Simulation summary

Crystal  Symmetry  Case  Method  Remark  Result  measured
L12 PdCu3  Pm-3m  (311) surface, 6.6 Å film  MACE-MPA-0 (machine-learned potential)  -  surface formation energy 1.53 J/m2  -
tantalum tin platinum selenide TaSn2PtSe8  P3m1, trigonal  Se-site P (site 5 of 8), 1-in-32 replacement  r2SCAN+rVV10  -  unit-cell edge length a 3.717 Å; lattice parameter c 24.03 Å; mean distance between the dopant and its 3 nearest neighbours 2.366 Å; lattice volume change on a per-atom basis -0.815 %  -
RaO  Fm-3m  (110) surface, 16.0 Å film  HSE06 hybrid DFT  -  surface formation energy 0.62 J/m2  -
intermetallic VCr3Fe5  Imm2, orthorhombic  -  MACE-MPA-0 (machine-learned potential)  -  S-wave velocity of the polycrystalline material 3.403 km/s; ΘD (elastic) 494.9 K  -
magnesium indium vanadium chloride MgInVCl6  P312, trigonal  (11-20) facet, thickness t = 6.3 Å  HSE06 hybrid DFT  -  electron affinity χ 4.56 eV  -
intermetallic Pt5Ag3  Cmmm, orthorhombic  Ag-site Li (next to 2 Ag and 10 Pt), Li doping level: 8.33%  r2SCAN meta-GGA  -  unit-cell edge length a 7.834 Å; unit-cell edge length b 8.134 Å; lattice parameter c 3.954 Å; mean distance between the dopant and its 12 nearest neighbours 2.772 Å; lattice volume change on a per-atom basis -0.829 %  -
Lu2O3 (lutetium sesquioxide)  R-3c, rhombohedral  (0001) facet, thickness t = 7.4 Å  HISS  -  calculated minimum vertical band gap 4.341 eV  bulk Lu2O3 (Ia-3): band gap 5.5 eV (optical edge)
Sc6Ga2N  Fm-3m  (111) surface, 15.0 Å film  DFT (PBEsol)  -  DOS within ~0.2 eV of EF 0.989 states/eV per atom  -
BeZnCuGaS4  I-4  -  r2SCAN meta-GGA  -  ΘD (elastic) 424.9 K  -
Ga2SSeTe  Cm, monoclinic  -  SevenNet-0+D3(BJ) (machine-learned potential)  without LO-TO splitting  highest optical phonon frequency at Γ 292 cm^-1  -
Al5GaN5As  Cm, monoclinic  -  r2SCAN meta-GGA  -  DOS within ~0.4 eV of EF 0.030 states/eV per atom  -
Y2PbTe4  P-1  neutral H interstitial, 35-atom cell, from the pure elements  SCAN+rVV10  doubtful: it includes the strain energy of another functional's geometry  E_f 1.33 eV  -
copper bismuth indium selenide Cu2BiInSe4  I-42m, tetragonal  Bi-site Ti, 1-in-4 replacement  DFT (PBEsol)  doubtful  substitution energy -1.61 eV  -
radium indium phosphide RaIn2P2  P6_3/mmc, hexagonal  -  SCAN0  -  calculated largest energy gap near the Fermi level 1.207 eV; calculated gap between the highest occupied and lowest unoccupied levels 1.207 eV  -
intermetallic NbNi2  I4/mmm, tetragonal  neutral missing Nb atom, 27-atom host supercell  HSE06 hybrid DFT  -  DOS within ~0.4 eV of EF 0.532 states/eV per atom  -
iridium tin sulfide IrSnS4  C2/m, monoclinic  ultrathin sheet, 1-layer  rVV10  -  cleavage energy Ecl 0.47 J/m2  -